HSE06+D3 predicts that rhombohedral BiAlO3 (space group R3c) has a volume of 10.7 Å³/atom. r2SCAN meta-GGA gives the (001) face of Hg2GeTe4 (space group I-4) (remark: may be polar) a surface energy of 0.43 J/m2. the study of a defect (r2SCAN, against HSE06's band edges, with one trapped carrier's self-interaction removed) predicts that Ti-site Zn (Zn_Ti) in Ba3SrTi4O12 (space group I4mm) has a defect's formation energy in mid-gap, under the growth that favours it of -0.03 eV. r2SCAN meta-GGA gives Hf3Zr2Ge3 (space group Cmcm) a shear modulus of 82 GPa and a Young's modulus of 205 GPa. r2SCAN with the RPA's correction predicts that BaPd3Zn2 (space group P6/mmm) has a mean energy of a set of vacancies with the RPA's correction of 1.30 eV. r2SCAN meta-GGA predicts that the (111) face of Cu3AsSe4 (space group I-42m) has a surface energy of 0.33 J/m2. r2SCAN meta-GGA gives the (010) face of Tl2MgTe2 (space group Ibam) a surface energy of 0.13 J/m2. HSE06 hybrid DFT predicts that Sc2SiSe (space group Cmcm) has a calculated band gap of 0.00 eV. r2SCAN+rVV10 gives digallium pentatelluride (space group C2/m) a density of 5.76 g/cm³, an energy above competing phases of 7 meV/atom and a cohesive energy of 2.94 eV/atom. When Ga2Te5 (tetragonal, I4/m) is measured, the density is 5.85 g/cm³. r2SCAN meta-GGA gives LiMg3Rh2 (space group Fd-3m) a bulk modulus of 78 GPa. r2SCAN meta-GGA predicts that Zr2V2C3 (space group Pm) has a bulk modulus of 210 GPa. r2SCAN meta-GGA gives the (21-32) surface of BaPt3Cu2 (space group P6/mmm) a work function of 3.82 eV. r2SCAN meta-GGA gives the (151) surface of ZrSi2 (space group Cmcm) a surface energy of 1.65 J/m2. HSE06 hybrid DFT predicts that WTe3O12 (space group P-1) has a calculated band gap of 3.60 eV. r2SCAN+D4 predicts that HfTa2Te6 (space group P-31m) has a density of 8.41 g/cm³, an energy above competing phases of 50 meV/atom and a states at Fermi level of 0.57 per eV per atom. r2SCAN meta-GGA gives cobalt sulfoantimonide (space group P2_13) a volume of 16.5 Å³/atom. Experiment gives CoSbS (Pmn21) a volume of 17.15 Å³/atom (diffraction). HSE06 hybrid DFT gives SrAl2Te2Se2 (space group Cccm) a calculated least direct gap of 3.32 eV and a calculated band gap with spin-orbit coupling of 2.83 eV. r2SCANh gives chalcopyrite zinc silicon diarsenide (space group I-42d) a net magnetic moment of 0.00 μB/atom. r2SCAN meta-GGA predicts that the (012) face of NbIrSi (space group Pnma) has a surface energy of 2.63 J/m2. DD-r2SCANH with spin-orbit coupling gives aluminum orthoarsenate (space group I-4) a calculated band gap of 9.57 eV. BEEF-vdW, on RPBE's structures gives the (0001) face of Ta3V7Si6 (space group P-62m) an adsorption energy of CO by BEEF-vdW of -1.98 eV. HSE06 hybrid DFT gives BaCu2O2 (space group I4_1/amd) a least vertical distance from the electrons' band to the next, near its edge, in HSE06, up to 5 eV of 0.83 eV. r2SCAN+rVV10 predicts that LiAcBi (space group P-6m2) has a density of 8.26 g/cm³, an energy above competing phases of -46 meV/atom, a cohesive energy of 3.59 eV/atom and a states at Fermi level of 0.17 per eV per atom. r2SCAN meta-GGA predicts that Fe31Pd32Si (space group I4/mmm) has a largest atomic moment of 3.32 μB, a magnetisation of 1.45 T, a size of the spin polarisation at Fermi level of 57 % and a lead of parallel spins over the best other order of 26 meV per magnetic atom. HSE06 hybrid DFT gives Li24CuNb7O28 (space group P1) a calculated band gap of 1.71 eV. r2SCAN+rVV10 gives CuSe (space group Cmcm) (remark: with most of the surface rearranged) an elongation of the equilibrium shape of 1.03, a flatness of the equilibrium shape of 1, a share of the equilibrium shape on its main form of face of 29 %, a mean surface energy of the equilibrium shape of 0.497 J/m², a formation energy of a 5 nm particle of -0.092 eV per atom and a sphericity of the equilibrium shape of 0.92. r2SCAN meta-GGA predicts that the (311) face of spinel cadmium aluminum sulfide (alternate slab termination) has a surface energy of 0.76 J/m2. r2SCAN meta-GGA predicts that the (211) face of YPd4Si2 (space group P4_2/mnm) has an adsorption energy of whole N2 in r2SCAN of -0.43 eV. r2SCAN meta-GGA predicts that the (120) face of LuY17Bi6O36 (space group P1) (remark: may be polar) has a surface energy of 1.12 J/m2. r2SCAN meta-GGA predicts that Li3Al2VO6 (space group C2/m) has a bulk modulus of 148 GPa. r2SCAN+rVV10 gives the (310) face of Ga(NO2)(NO3)4 (space group I-4) (remark: perhaps lowered by a distortion) a surface energy of 0.26 J/m2. Boltzmann equation in PET-MAD, on a structure that the potential relaxed and DFT didn't predicts that NaInSn2 (space group P2_12_12_1) (temperature: 300) has a share of the lattice thermal conductivity that is tunnelling between modes at 300 K by the Boltzmann equation in a learned potential of 18.45 %, a share of the heat-carrying phonons' scattering that is by four-phonon collisions at 300 K by the Boltzmann equation in a learned potential of 15.5 %, a free path beyond which half of the heat is carried at 300 K by the Boltzmann equation in a learned potential of 15.9 nm, a lattice thermal conductivity along a at 300 K by the Boltzmann equation in a learned potential of 0.89 W/(m K), a lattice thermal conductivity along b at 300 K by the Boltzmann equation in a learned potential of 0.64 W/(m K) and a lattice thermal conductivity along c at 300 K by the Boltzmann equation in a learned potential of 0.70 W/(m K).